{"compound": "I5 K2 P1", "space_group": "I4mm, #107", "method": "DFT-r2SCAN", "hole mass (harmonic mean over directions) [m_e]": 1.370}
{"compound": "Ag1 Pt2 Si1", "space_group": "C2/m, #12", "method": "DFT (LDA)", "remark": "doubtful: it includes the strain energy of another functional's geometry", "energy of formation [eV/atom]": -0.32}
{"compound": "Au4 In1 Pd1", "space_group": "P1̄, #2", "method": "DFT-r2SCAN", "lattice constant a [Å]": 4.151, "lattice constant b [Å]": 5.140, "lattice constant c [Å]": 5.762, "density [g/cm³]": 15.92, "mean distance to the nearest neighbour [Å]": 2.849, "mean distance from In to its 12 nearest neighbours [Å]": 2.922}
{"compound": "NaS", "space_group": "R3m", "method": "DFT-r2SCAN", "volume [Å³/atom]": 22.3, "expt.": "NaS (R-3m): volume 26.23 Å³/atom (diffraction)"}
{"compound": "calcium hexafluoroplumbate(IV) (CaPbF₆)", "space_group": "Fm3̄m, #225", "system": "under 6 GPa", "method": "GW (G0W0 from r2SCAN)", "calculated smallest direct gap [eV]": 8.077}
{"compound": "MgGeS2", "space_group": "R-3m", "method": "PET-OMat-S (machine-learned potential)", "volume [Å³/atom]": 19.2}
{"compound": "Cu2 In1", "space_group": "Cmcm, #63", "system": "+1% (001) biaxial strain", "method": "DFT-HSE06", "volume [Å³/atom]": 15.6}
{"compound": "Pd2 W1", "space_group": "Immm, #71", "system": "under biaxial strain of +3% in the (001) plane, other dimensions fixed", "method": "EAM (force field)", "remark": "without LO-TO splitting", "top optical phonon [cm-1]": 157}
{"compound": "Ba1 Ca1 Fe1 S6 Sr1", "space_group": "F4̄3m, #216", "method": "DFT-PBEsol", "remark": "without LO-TO splitting", "top optical phonon [cm-1]": 400}
{"compound": "nitrogen(IV) oxide (NO₂)", "space_group": "P1̄, #2", "system": "under 2 GPa", "method": "DFT (LDA)", "volume [Å³/atom]": 10.2, "expt.": "NO2 (P21/c) at ambient pressure: volume 13.54 Å³/atom (228 K, diffraction)"}
{"compound": "Al1 Eu1 Mg1 Zn1", "space_group": "F4̄3m, #216", "system": "under 1.5 GPa", "method": "LDA+U", "lowest optical phonon at the zone centre (negative if imaginary) [cm⁻¹]": 121.9}
{"compound": "Pd1 Pt1 Sb2", "space_group": "P3̄m1, #164", "method": "LDA (VWN)", "density of states within about 0.4 eV of the Fermi level [states/eV per atom]": 0.501}
{"compound": "chalcopyrite zinc silicon nitride", "method": "DFT-r2SCAN", "calculated smallest direct gap [eV]": 3.910}
{"compound": "Ag1 Cu1 In2 Te4", "space_group": "I4̄2m, #121", "system": "-1% (001) biaxial strain", "method": "N12", "remark": "without LO-TO splitting", "top optical phonon [cm-1]": 175}
{"compound": "C2 N3 Nb5", "space_group": "P6̄m2, #187", "method": "DFT-PBEsol", "volume [Å³/atom]": 10.9}
{"compound": "CsKRb2Mg4P4", "space_group": "I4mm", "method": "DFT-HSE06", "bulk modulus [GPa]": 25}
{"compound": "NaCl-type baria", "system": "+1% (110) biaxial strain", "method": "rigid-ion Morse (force field)", "energy relative to the unstrained cell [meV/atom]": 1.294, "mean in-plane stress, positive in tension [GPa]": 0.989}
{"compound": "beta-cristobalite silicon(IV) oxide", "space_group": "I4̄2d, #122", "method": "DFT-r2SCAN", "volume [Å³/atom]": 15.0, "expt.": "SiO2 (P3221): volume 12.54 Å³/atom (diffraction)"}
{"compound": "Au1 C4 Cs2 N4 Rb1", "space_group": "Cc, #9", "method": "DFT-HSE06", "remark": "doubtful", "hole mass (harmonic mean over directions) [m_e]": 8.592}
{"compound": "Al1 In1 O3", "space_group": "R3m, #160", "method": "DFT-PBEsol", "lowest optical phonon at the zone centre (negative if imaginary) [cm⁻¹]": 180.1, "mean electronic relative permittivity": 4.011, "mean lattice thermal conductivity at 300 K [W/(m K)]": 28.17, "lattice thermal conductivity across the c axis at 300 K [W/(m K)]": 30.10, "lattice thermal conductivity along the c axis at 300 K [W/(m K)]": 24.32, "mean lattice thermal conductivity at 300 K with a single isotope of each element [W/(m K)]": 28.23}
{"compound": "Mo2 Nb1 Ru1", "space_group": "P4/mmm, #123", "method": "DFT-r2SCAN", "density [g/cm³]": 10.24, "mean distance to the nearest neighbour [Å]": 2.729, "lattice constant a [Å]": 4.472, "lattice constant c [Å]": 3.128, "mean distance from the Ru site to its 8 nearest neighbours [Å]": 2.729}
{"compound": "In1 Mn2 O6 Sb1", "space_group": "R3, #146", "method": "DFT-PBEsol", "remark": "not the ground state", "energy of formation [eV/atom]": -1.43}
{"compound": "Pb2MgI6", "space_group": "P-31m", "method": "GW (G0W0 from r2SCAN)", "calculated smallest direct gap [eV]": 3.798}
{"compound": "GaAlInB2N5", "space_group": "Cm", "method": "DFT-PBEsol", "remark": "without LO-TO splitting", "top optical phonon [cm-1]": 987}